Computed values

[vdW-DF2] beta-gallium monoselenide, pressure: 2 GPa: mean atomic volume = 26.3 Å³ per atom [expt.: GaSe (P63/mmc) at ambient pressure: volume = 24.24 Å³/atom (diffraction)]
[hybrid DFT (HSE06)] TaV7W2Cr2 (I4mm): mean atomic volume = 13.6 Å³ per atom